Calculated properties

PET-OMat-S (machine-learned potential) gives the Fe_Ga defect (site 1 of 4) in In2Ga4As5Sb (Pm, monoclinic) (1/8 substitution) a substitution energy of 1.59 eV.
HSE06 predicts that the neutral V_Sb defect (site 6 of 8) in In5Al3Sb8 (Cm, monoclinic) (48-atom supercell, elemental reference states) (remark: doubtful: it includes the strain energy of another functional's geometry) has a formation energy of 2.92 eV.
LDA gives the Se_S defect (next to 1 Zn) in Zn2In2S5 (R3m, rhombohedral) (1/20 substitution) (remark: doubtful: it includes the strain energy of another functional's geometry) a substitution energy of 0.52 eV.
r²SCAN gives a neutral Zn interstitial in Ca3Zn (Cmcm) (24-atom cell) a density of states within about 0.4 eV of the Fermi level of 0.917 states/eV per atom.
r²SCAN gives the Ge_As defect (9-fold site) in HfMoAs (P31m, trigonal) (1/9 substitution) a substitution energy of 0.71 eV.
r2SCAN+rVV10 gives La2GeS5 (Pbam, orthorhombic) a volume of 21.6 Å³/atom. In experiments on La2GeS5 (P21/c), the volume is 23.47 Å³/atom (diffraction).
HSE06 gives the (11-20) surface of Hf2TiSiC4 (P3m1) (8.5 Å film) an electron affinity of 2.47 eV.
HSE06 predicts that Y5Bi4Se(110) (I4/m, tetragonal) (13.7-Å-thick slab) has a work function of 3.64 eV.
HSE06 predicts that the (110) surface of NpTe (Fm-3m) (10.8 Å film) has a magnetic moment of 2.26 μB/atom.
PBEsol predicts that the Se_Br defect (1-fold site) in Rb2TeBr6 (rubidium hexabromotellurate) (I4/m, tetragonal) (1/24 substitution) (remark: doubtful: the moment doesn't fit the electron count, so bands are partly filled on this k-mesh) has a net spin moment of the cell of 0.764 μB and a largest spin moment on one atom of 0.118 μB.
PBEsol gives the neutral V_O defect (next to 3 Hf and 3 Zr) in Hf3Zr9O4 (R32, rhombohedral) (supercell of 32 atoms) a density of states within about 0.4 eV of the Fermi level of 0.647 states/eV per atom.
vdW-DF-cx gives the Au_V defect in NbVO5 (Pnma, orthorhombic) (1/4 substitution) (remark: doubtful) a net spin moment of the cell of 0.000 μB.